CrB in Pnma by r²SCAN -> volume 8.4 Å³ per atom [measured: CrB (Cmcm): volume 8.55 Å³/atom (diffraction)]
monoclinic BaSrCoUO6 in P2_1 by r²SCAN+U -> shear modulus 47 GPa, Young's modulus 124 GPa
ThRu2Ga2 in Fddd, (101) surface, slab: large by RPBE -> adsorption energy of H by RPBE -0.14 eV, adsorption energy of N by RPBE 0.20 eV, adsorption energy of H less that of N by RPBE -0.34 eV
BaAl2ZrO6 in C2/c by r²SCAN -> density 4.64 g/cm³, energy above competing phases 32 meV/atom, cohesive energy 6.62 eV/atom
hexagonal LiSr2Zn2As3 in P6_3/mmc by r²SCAN -> electronic permittivity by r2SCAN 9.76
hexagonal RuIr in P-6m2 by r²SCAN -> bulk modulus 361 GPa
triclinic AgAsS2 in P-1 by r²SCAN+rVV10 -> bulk modulus 33 GPa
CrB-type manganese monoboride by PBEsol -> volume 8.1 Å³ per atom [measured: MnB (Pnma): volume 8.58 Å³/atom (diffraction)]
Cr2Pt2N in P63/mmc, (0001) surface, no spin by PBEsol -> work function 5.39 eV
triclinic NaY15In15AsO48 in P1 by HSE06 -> energy above competing phases 74 meV/atom
monoclinic Ba4Nb3F23(010) surface in Cc by r²SCAN -> surface energy 0.36 J/m²
cubic VMnCo2 in Fm-3m by r²SCAN -> bulk modulus 188 GPa
orthorhombic CoCu2In3 in Cmmm by r²SCAN -> formation energy -0.02 eV per atom
rhombohedral TiPt6Bi in R-3m, spin-restricted by r²SCAN -> volume 17.3 Å³ per atom
cubic CoRu15Si16 in Fm-3m by r²SCAN -> bulk modulus 276 GPa
tetragonal CaCuF4 in I4/mcm by a learned potential, on slabs that it relaxed and DFT didn't -> mean surface energy of the equilibrium shape, from slabs that a learned potential relaxed and DFT didn't 0.71 J/m², share of the equilibrium shape on its main form of face, from slabs that a learned potential relaxed and DFT didn't 50 %, flatness of the equilibrium shape, from slabs that a learned potential relaxed and DFT didn't 1, elongation of the equilibrium shape, from slabs that a learned potential relaxed and DFT didn't 1.09, sphericity of the equilibrium shape, from slabs that a learned potential relaxed and DFT didn't 0.94
triclinic Al6CrV4SiO24 in P1 by r²SCAN -> formation energy -2.78 eV per atom
tetragonal Sc3TiC2 in P-4m2 by r²SCAN -> net magnetic moment 0.00 μB per atom
KSc29Zr6As28Te14 in P-3 by r²SCAN -> density 4.81 g/cm³, energy above competing phases 28 meV/atom, cohesive energy 4.84 eV/atom, states at Fermi level 0.15 per eV per atom
orthorhombic ScHf2ZrN5(132) surface in Cmcm by r²SCAN -> surface energy 1.79 J/m²
monoclinic In5As3P2 in C2 by r²SCAN -> formation energy -0.38 eV per atom
hexagonal Hf4Bi2P3 in P6_3/mmc by r²SCAN+D4 -> density 10.25 g/cm³, states at Fermi level 0.218 per eV per atom
trigonal MgAl10O15 in P3 by r²SCAN -> calculated least direct gap 3.73 eV
ScH2Br in R-3m by r²SCAN -> bulk modulus 32 GPa